trigonal CsTi9B12Sb6 (space group P-31m) / r²SCAN / bulk modulus: 76 GPa
tetragonal SrSc4Ru4 (space group P4/nmm) / r²SCAN / bulk modulus: 64 GPa
FeSb2 (space group I4/mcm) / r²SCAN / bulk modulus: 79 GPa; vs measured: FeSb2 (orthorhombic marcasite-type, Pnnm): bulk modulus 84 GPa (high-pressure compression experiment)
Lu2InSi2 (space group P4/mbm) / r²SCAN / bulk modulus: 85 GPa
triclinic Co2Sb3As (space group P-1) / r²SCAN / bulk modulus: 114 GPa
orthorhombic ScGe (space group Cmcm) / r²SCAN / bulk modulus: 79 GPa
Si29Te (space group I-4) / r²SCAN / bulk modulus: 91 GPa
trigonal Cs3FeMo2(SO4)6 (space group P-3) / r2SCAN+U / bulk modulus: 28 GPa
orthorhombic MnNi (space group Pnma) / r²SCAN / bulk modulus: 143 GPa
triclinic Li7Cd5GaGe3O16 (space group P1) / r²SCAN / bulk modulus: 83 GPa
cubic ScW2Mo (space group F-43m) / r²SCAN / bulk modulus: 213 GPa
monoclinic PdRuSbTe3 (space group P21) / r2SCAN+rVV10 / bulk modulus: 102 GPa
rhombohedral Cu3GeTa3O11 (space group R-3c) / r2SCAN+U / bulk modulus: 221 GPa
GdCuHg7Zn7Se8S8 (space group Cm) / r2SCAN+rVV10 / bulk modulus: 62 GPa
cubic Ir3Sn7 (space group Im-3m) / LDA / bulk modulus: 137 GPa
tetragonal Ta3Fe5Be2 (space group P4/mbm) / r²SCAN / bulk modulus: 161 GPa
hexagonal CoIr2 (space group P63/mmc) / r²SCAN / bulk modulus: 314 GPa
Li2PtSn (space group F-43m) / r²SCAN / bulk modulus: 88 GPa
orthorhombic CaCu4Al (space group Cmmm) / r²SCAN / bulk modulus: 98 GPa
orthorhombic Sc4GeTe3 (space group Cmmm) / r2SCAN+rVV10 / bulk modulus: 71 GPa
monoclinic Ag4HgGe2S7 (space group Cc) / r2SCAN+rVV10 / bulk modulus: 54 GPa
triclinic Mo7Si16PO48 (space group P1) / r2SCAN+U / bulk modulus: 118 GPa
Cs2Ag2PtTe3 (space group P21/m) / r²SCAN / bulk modulus: 24 GPa
rhombohedral Hf2Ta4Al7 (space group R-3m) / r²SCAN / bulk modulus: 152 GPa